Computed values

beta-H2NiO2, at 0.5 gigapascals; r²SCAN+rVV10 (remark: without LO-TO splitting); ω_max(Γ) 3751 1/cm [experiment: H2NiO2 (P-3m1) at ambient pressure: highest zone-centre phonon 3639 cm⁻¹ (powder, 295 K, infrared absorption)]